First-principles data

phonons alone in r2SCAN, at 300 K gives hexagonal B4SZr3 in P-6m2 an electron λ_mfp (300 K, r2SCAN) of 28.5 nm. rev-vdW-DF2 predicts that KWN2 in P4/nmm has a cell volume per atom of 16.2 Å³ per atom. r2SCAN+rVV10 gives the (100) surface of SnSb2Te4 in P2/m a surface energy γ of 0.26 J/m2. r²SCAN gives orthorhombic rubidium strontium bismuth oxide RbSr2BiO5 in Immm a Fröhlich polaron coupling constant α_e of conduction-band electrons of 2.55, a large electron polaron binding energy of 128.4 meV, a phonon-renormalised electron mass (Fröhlich polaron) of 1.003 m₀, a mean longitudinal optical phonon energy ħω_LO of 49 meV, a clamped-ion dielectric constant ε_∞ for polaron modeling of 3.75 and a static relative permittivity ε_s entering the polaron model of 13.1. r²SCAN gives monoclinic scandium sulfide Sc2S3 in C2/m a crystal density of 2.87 g/cm³, an E_hull (compound itself excluded from the hull) of 32 meV atom⁻¹ and an energy of cohesion of 5.55 eV per atom. Experimentally, Sc2S3 (Fddd) has a density of 2.89 g/cm³ (pycnometer) and a cohesive energy of 5.71 eV per atom (heats of formation). r2SCAN with the coupling to phonons gives LuScMo2C4 in P-3m1 an electronic heat capacity coefficient γ_el (r2SCAN functional) of 26.80 mJ/(mol K²). r²SCAN gives orthorhombic AsCdCs2CuK2Sn in Pmma a cell volume per atom of 36.9 Å³ per atom. r²SCAN gives Ca6Ti3Ta5N14 in P2/m a crystal density of 7.60 g/cm³, an E_hull (compound itself excluded from the hull) of 37 meV atom⁻¹, an energy of cohesion of 6.29 eV per atom and a Fermi-level density of states of 0.30 per eV per atom. r²SCAN predicts that monoclinic actinium beryllium oxide Ac2Be2O5 in C2/c has a cell volume per atom of 12.3 Å³ per atom. r²SCAN predicts that AuGaO2 in R-3m (temperature: 300, grain: 50) has a lattice contribution to the thermal conductivity at 300 K, maximized over direction (Boltzmann equation, r2SCAN functional) of 28.00 W/m-K, a κ_L (avg., isotopically pure, 300 K, r2SCAN-BTE) of 22.89 W/m-K, a four-phonon (4ph) share of scattering among the phonons responsible for heat transport at 300 K from the Peierls–Boltzmann equation in r2SCAN of 13.2 %, a κ-weighted median phonon MFP (r2SCAN, BTE, 300 K) of 64.1 nm, a phononic thermal conductivity κ_ph parallel to the crystallographic a axis at 300 K from the BTE at the r2SCAN level of 20.15 W/m-K and a phonon thermal conductivity along b at 300 K from r²SCAN Boltzmann transport calculations of 20.15 W/m-K. r2SCAN+U with the gap of HSE06, with independent particles predicts that orthorhombic vanadium oxide VO2 in Pmma has a film extinction coefficient at 365 nm of 0.56 and a film refractive index at 365 nm of 3.02. r²SCAN gives orthorhombic calcium platinum iridium oxide CaPtIr2O6 in Cmmm a shear modulus μ of 67 GPa and a Young's modulus of 183 GPa. r²SCAN gives rocksalt NSc in Fm-3m a lattice contribution to the thermal conductivity at 300 K, maximized over direction (Boltzmann equation, r2SCAN functional) of 39.35 W/m-K. r²SCAN predicts that hexagonal tantalum manganese germanide Ta2Mn3Ge in P6_3/mmc has a computed band-gap energy of 0.00 eV. HSE gives alpha-OPb in P4/nmm a computed minimum direct band gap of 3.21 eV. In experiments on it, the smallest direct gap is 2.84 eV (300 K, optical absorption). r2SCAN+DMFT at 600 K with no U on the anions gives tetragonal O6RuSb2 in P4_2/mnm (double counting: following, bands: r2scan, kelvin: 600, wavelength: 633) a band gap in the paramagnetic state (DMFT optics) of 0.0 eV, a DMFT reflectance at 633 nm of 21 %, an α_DMFT(λ = 633 nm) of 12.1 per μm, a DMFT optical conductivity integrated up to 0.5 eV, normalized to the band-structure value of 57 %, a fraction of incident solar energy absorbed by the flat metal surface in DMFT of 81 % and a light transmittance τ_v (10 nm film, DMFT) of 68 %. r2SCAN+U gives La2Ni2O5 in C2/c a bulk modulus K of 136 GPa. GGA-PBEsol gives tetragonal niobium gallium silicide Nb5Ga2Si in I4/mcm a formation energy from the elements of -0.47 eV per atom. revTPSS predicts that tetragonal Ag2Se4SiSr in I-42m has a computed band-gap energy of 0.09 eV. r2SCAN+rVV10 predicts that cubic strontium bismuth bromide Sr4Bi3Br in Pm-3m has a shear modulus μ of 9 GPa and a Young's modulus of 24 GPa. r²SCAN gives the (11-21) surface plane of hexagonal titanium germanide TiGe2 in P6_222 a surface energy γ of 1.35 J/m2. r²SCAN predicts that Be4Te3Se in P-43m has a shear modulus μ of 45 GPa and a Young's modulus of 110 GPa. r2SCAN+rVV10 gives ZnBeSe2 in I-42d a cell volume per atom of 19.6 Å³ per atom. r²SCAN gives Sc6C2O2N in P-3m1 a shear modulus μ of 77 GPa and a Young's modulus of 195 GPa. rev-vdW-DF2 gives rhombohedral bismuth tin telluride Bi2Sn2Te3 in R-3m a crystal density of 7.49 g/cm³, an E_hull (compound itself excluded from the hull) of 67 meV atom⁻¹ and a Fermi-level density of states of 0.69 per eV per atom. r²SCAN gives cubic calcium cobalt germanide Ca3Co4Ge4 in I-43m a maximum on-site magnetic moment of 1.04 μ_B, a saturation magnetisation μ_0M_s of 0.00 T, a magnitude of the spin polarisation of the Fermi-level density of states of 0.00 % and a FM stabilisation energy against the most favourable competing order of -29 meV per magnetic atom. r²SCAN predicts that MnSiP5 in Cm has a cell volume per atom of 15.1 Å³ per atom. r²SCAN predicts that orthorhombic cerium vanadium oxide CeV4O12 in Pbcn has a formation energy from the elements of -2.68 eV per atom. r2SCAN+rVV10 gives triclinic B4F34GeMg3Sb4 in P1 a cell volume per atom of 12.8 Å³ per atom. r2SCAN+rVV10 gives the (1 1 1) surface plane of cubic cesium indium chloride Cs3In5Cl12 in Im-3m (remark: perhaps lowered by a distortion) a surface energy γ of 0.10 J/m2. HSE predicts that Na3NbO4 in P2/c has a position of the strongest Raman peak above 50 cm⁻¹ (HSE06) of 766 1/cm, a Raman scattering efficiency of the strongest peak above 50 cm⁻¹ (HSE06) of 125.0 10⁻⁹ per cm and steradian, a total Raman scattering efficiency above 50 cm⁻¹ (HSE06, LO modes excluded) of 454.8 10⁻⁹ per cm and steradian, an integrated intensity of the strongest Raman mode normalized to the total spectral area, calculated with HSE06 of 27 % and an ω_max(Γ) in HSE06 without LO-TO splitting of 766 1/cm. r²SCAN gives LuBi3O6 in R3 a magnetic moment of 0.00 μB/atom.